First-principles data

[derived from HSE06, and from the study of self-trapping (r2SCAN, with the carrier's self-interaction removed), with any spin-orbit correction] Sr₃B₂S₆ [No. 15]: computed bandgap with any SOC correction, minus the depth of the hole polaron level = 2.33 eV
[HSE] Ba₂Si₃O₈ (dibarium trisilicate) [No. 4]: computed E_gap = 6.28 eV
[DD-RSH-CAM] CuCdAlS₃ [No. 20]: computed E_g (DD-RSH-CAM) = 3.26 eV
[r2SCAN+rVV10] RbSH (rubidium bisulfide) [No. 11], (001)-oriented surface: ionisation energy = 4.61 eV
[HSE] AgZn2F5 [Cmcm]: computed minimum vertical gap between the valence and conduction bands = 3.41 eV
[r2SCAN+rVV10] tetragonal LaBiOS₂: net spin moment = 0.00 μ_B/atom
[GGA-PBEsol] Tc₅Si₃ [No. 140]: G-modulus = 107 GPa, Young's modulus = 286 GPa
[HSE] (NO₂)₈TaSb₇F₄₈ [No. 71]: computed E_gap = 5.75 eV
[r²SCAN] SmErO₃ [No. 62]: formation energy from the elements = -3.81 eV atom⁻¹
[r2SCANh] Mg₁₈Zn₁₇SnSe₁₈S₁₈ [No. 156]: computed band gap in the presence of spin-orbit coupling = 1.85 eV, D_calc = 3.67 g cm⁻³, decomposition energy (negative if stable) = 45 meV per atom
[r2SCAN+rVV10] NbV₅C₃(110) surface [No. 12]: surface energy σ = 3.27 J m-2
[r²SCAN] Mn₃Fe₂Si₃ [No. 193]: volume per atom = 12.2 Å³/atom
[r2SCAN+rVV10] CuZn₂AlSe₄ [No. 82]: incompressibility = 71 GPa
[r2SCAN+rVV10] SnHPO₄ (stannous hydrogen phosphate) [No. 14], (010)-oriented surface: surface energy σ = 0.33 J m-2
[r2SCAN+rVV10] AgSb2Te4 [R-3m], (0001) surface: surface energy σ = 0.18 J m-2
[r²SCAN] NaBaMn₄As₄(010) surface [No. 65]: work function φ = 2.48 eV
[r²SCAN] HfV₂Al₄ [No. 139]: G-modulus = 99 GPa, Young's modulus = 235 GPa
[r2SCAN+rVV10] MnReF₆ [No. 148]: net spin moment = 0.25 μ_B/atom
[RPBE] BaGe₆ [No. 63]: H adsorption energy (RPBE) = -0.20 eV, CO adsorption energy using the revised PBE functional of Hammer, Hansen and Nørskov = -0.26 eV, ΔE(*H) − ΔE(*CO) (GGA-RPBE) = 0.06 eV
[r²SCAN] Li₂CaGeO₄ (lithium calcium germanate) [No. 121], (001)-oriented surface: CBM depth below vacuum (semi-local functional) = 0.23 eV, E_vac − E_VBM (semilocal DFT) = 5.35 eV
[r2SCAN+rVV10] CaY2O2 [I4/mmm], (107) surface: surface energy σ = 0.87 J m-2
[r²SCAN] Zr₃Ru [No. 123]: formation energy from the elements = -0.32 eV atom⁻¹
[r²SCAN] Zr3GeO8 [I-42m]: volume per atom = 11.0 Å³/atom [measured: volume 10.91 Å³/atom (diffraction)]
[HSEsol] Ca₈Y₇Bi₈TiSe₃₂ [No. 12]: computed E_gap = 1.53 eV